Computed values

Task: estimate the PET-MAD-S 1.6 (machine-learned potential) result for In4GaBi5 [R3m] (+0.75% equibiaxial strain in (0001)).
Answer: average volume per atom 38 Å³/atom

Q: What does rev-vdW-DF2 give for Mn2AsCl [P4mm] (+1.2% biaxial strain in the (001) plane)?
A: The (001) out-of-plane strain is -1.493 %.

Task: estimate the DFT (r2SCAN) result for Sn5Se2Te3 [R-3m].
Answer: calculated E_gap 0.0 eV

Q: What does DFT (PBEsol) give for SnC [P63mc] (-3% uniaxial strain along [1-100])?
A: The hole conductivity effective mass (directional harmonic mean) is 0.215 m_0, the energy difference ΔE with respect to the unstrained lattice is 10.85 meV atom⁻¹ and the longitudinal stress in uniaxial tension (+) or compression (−) is -7.061 GPa.

Q: What does DFT (PBE) give for PbHg4S5 [Imm2] (-1% biaxial strain in the (100) plane)?
A: The average volume per atom is 28 Å³/atom.

Q: What does PET-OMat-S (machine-learned potential) give for La3FeAl2O9 [P4/mmm] (remark: without LO-TO splitting)?
A: The top zone-centre optical mode is 713 cm^-1.

Q: What does DFT (r2SCAN) give for 1T-TiSSe?
A: The average DOS within approximately ±0.2 eV of the Fermi level is 0.154 states/eV per atom and the mean Fermi velocity ⟨vF⟩ is 3.364 10⁵ m/s.

In experiments on unstrained BaF2 (fluorite, Fm-3m), the highest zone-centre phonon is 240.9 cm⁻¹ (single crystal, 300 K, Raman spectroscopy).
Task: estimate the PW91 result for frankdicksonite (BaF2) (-1% equibiaxial strain in (110)) (remark: without LO-TO splitting).
Answer: top zone-centre optical mode 245 cm^-1